Q: What does phonons alone in PBEsol, at 300 K give for Pd6CdPb intermetallic (Fm-3m, no. 225)?
A: The electron mean free path λ (300 K) is 8.2 nm.

Q: What does r2SCAN meta-GGA give for NaCu3Pb5 (P6/mmm)?
A: The magnetic moment per atom is 0.00 μ_B/atom.

Task: estimate the r2SCAN+rVV10 result for Ge2TeI2 (R-3m, no. 166).
Answer: calculated minimum direct band gap 1.28 eV

Task: estimate the r2SCAN meta-GGA result for the holmium hydride HoH (P4_2/mmc, no. 131).
Answer: formation energy -0.58 eV per atom

Task: estimate the r2SCAN meta-GGA result for the scandium rhodium boride ScRh3B2 (P6/mmm, no. 191).
Answer: formation energy -0.71 eV per atom

Q: What does DFT (PBEsol) give for 4Hb-TaSe2 (P6_3/mmc, no. 194)?
A: The magnetic moment per atom is 0.00 μ_B/atom.

Q: What does r2SCAN meta-GGA give for Na2AgSn intermetallic (R3m, no. 160)?
A: The formation energy is -0.16 eV per atom.

Task: estimate the r2SCAN meta-GGA result for RbBrF6 (R-3m, no. 166) (remark: without LO-TO splitting).
Answer: highest optical phonon frequency at Γ 553 cm^-1
Experiment gives RbBrF6 (R-3) a highest zone-centre phonon of 564 cm⁻¹ (powder, Raman spectroscopy at room temperature).

Q: What does r2SCAN meta-GGA give for RbOs2P2 (I4/mmm)?
A: The formation energy is -0.46 eV per atom.

Task: estimate the r2SCAN+rVV10 result for the sodium bromide Na3Br (P4/nmm, no. 129).
Answer: highest Drude plasma frequency along any direction 4.31 eV and ratio of the second-smallest to the smallest plasma frequency 7.4

Task: estimate the r2SCAN+rVV10 result for the zirconium germanide ZrGe3 (Cmcm, no. 63).
Answer: magnetic moment per atom 0.00 μ_B/atom

Q: What does r2SCAN+rVV10 give for Cs2KBi intermetallic (P6_3/mmc, no. 194)?
A: The magnetic moment per atom is 0.00 μ_B/atom.